First-principles data

compound  space group  case  theory  result  expt.
IrMnNa$_2$O$_6$  R3  transition: Néel  r2SCAN linear response  Weiss constant θ from linear-response J$_{ij}$ -617 K; spin-wave bandwidth (linear response) 104 meV  -
CaLa$_2$Ni$_2$  R$\bar{3}$m  -  r2SCAN  net magnetization 0.1 Bohr magnetons per atom  -
AgBK$_2$Se$_4$  P$\bar{1}$  -  r2SCAN+rVV10  formation energy from the elements -0.6 eV atom⁻¹  -
MgO$_6$Ru$_2$  P4$_2$/mnm  -  r2SCAN  net magnetization 0.0 Bohr magnetons per atom  -
GaH$_4$Li  Cmcm  -  r2SCAN  formation energy from the elements -0.2 eV atom⁻¹  -
PS$_3$Tl  Immm  -  PBE  calculated minimum direct energy gap 1.72 eV  -
BeO$_6$P$_2$  C2/c  -  HSE06  calculated band gap 7.9 eV  -
B$_4$Cd$_3$Mg$_3$O$_{12}$  R3  -  r2SCANh  calculated band gap 4.0 eV  -
IO$_3$  C2/m  -  r2SCAN+D3  calculated density 5.20 g/cm3; energy above the convex hull of competing phases 131 meV per atom  -
BeHF  P32  -  r2SCAN+rVV10  calculated density 1.73 g/cm3; cohesive energy per atom 4.12 eV atom⁻¹  -
Br$_3$CsNb  P$\bar{6}$m2  -  r2SCAN+rVV10  calculated density 4.95 g/cm3; energy above the convex hull of competing phases 57 meV per atom; cohesive energy per atom 3.80 eV atom⁻¹  -
La$_3$O$_{12}$Ti$_4$  Amm2  -  PBE  formation energy from the elements -3.2 eV atom⁻¹  -
GeNb$_2$Te$_4$  P2$_1$/c  -  r2SCAN+rVV10  formation energy from the elements -0.5 eV atom⁻¹  -
B$_2$CsO$_6$Ta  Amm2  -  PBEsol  calculated density 4.90 g/cm3  -
O$_3$SrZr  Imma  -  r2SCAN  negative of the reaction energy with ice 0.08 eV per molecule  -
Ca2MnO4  I4/mmm  -  r2SCAN+U  net magnetization 0.0 Bohr magnetons per atom  -
Li2Pd2O3  P-1  -  r2SCAN  net magnetization 0.0 Bohr magnetons per atom  -
MoAu2Al7  I4/mmm  -  r2SCAN  calculated density 6.67 g/cm3; energy above the convex hull of competing phases 143 meV per atom; cohesive energy per atom 4.05 eV atom⁻¹; density of states at the Fermi level 0.30 per eV per atom  -
VReCl6  P-1  -  r2SCAN+U+rVV10  maximum on-site magnetic moment 2.29 μB; saturation magnetic polarisation J$_s$ 0.00 T; energy change from FM to the most stable non-FM ordering -183.7 meV per magnetic atom  -
LiO$_4$ScTi  P4$_3$22  -  r2SCAN  net magnetization 0.0 Bohr magnetons per atom  -
FeHO$_2$  Fdd2  -  r2SCAN+U  shear modulus G 97 GPa; Young's modulus (Y) 242 GPa  -
BeCaHP  P3m1  -  derived from diffusion Monte Carlo on cohesion (with LDA's fixed nodes, against r2SCAN)  decrease in E$_{coh}$ on going to DMC 0.19 eV atom⁻¹  -
Cs2CuO2  Ibam  -  r2SCAN+rVV10  net magnetization 0.0 Bohr magnetons per atom  -
ordered PbBr$_{0.5}$Cl$_{1.5}$  Pmn2$_1$  -  a fit to the RPA's screening (on r2SCAN's bands)  screening parameter μ 1.24 Å⁻¹  -
Sb$_2$SiTi$_4$V  I4/mcm  -  r2SCAN  maximum on-site magnetic moment 1.43 μB; saturation magnetic polarisation J$_s$ 0.00 T; absolute value of the spin polarization at E$_F$ 0.0 %; energy change from FM to the most stable non-FM ordering -60.1 meV per magnetic atom  -
CuFe$_2$Ge  F$\bar{4}$3m  -  r2SCAN  calculated density 8.38 g/cm3; cohesive energy per atom 4.20 eV atom⁻¹; density of states at the Fermi level 0.497 per eV per atom  -
Mg$_3$NP  Pm$\bar{3}$m  -  r2SCAN+rVV10  calculated density 2.76 g/cm3; energy above the convex hull of competing phases 14 meV per atom; cohesive energy per atom 3.67 eV atom⁻¹  -
CoFe$_4$Ni$_3$  P4/mmm  -  r2SCAN  volume 11 Å^3/atom  -
CuFeO$_5$P  C2/c  -  a learned potential, which relaxed it where DFT didn't  volume V from ML-potential-only geometry optimization 10.83 Å^3/atom; MLIP formation energy of the MLIP-relaxed structure -1.880 eV atom⁻¹; energy above hull (E$_{hull}$) from relaxation with only a machine learning interatomic potential 17 meV per atom  -
LiMoO$_2$  R$\bar{3}$m  element: Mo  PBEsol+U+V (U and V by linear response)  largest atomic magnetic moment from PBEsol+U+V 1.67 μB  -
KCuPdSe5  P21/m  -  DD-r2SCANH with spin-orbit coupling  difference between the lowest direct and fundamental band gaps (E$_{dir}$ − E$_g$) in DD-r2SCANH 0.08 eV  -
F$_2$Pb  Fm$\bar{3}$m  -  r2SCAN  volume 17 Å^3/atom  volume = 17.46 Å³/atom (diffraction)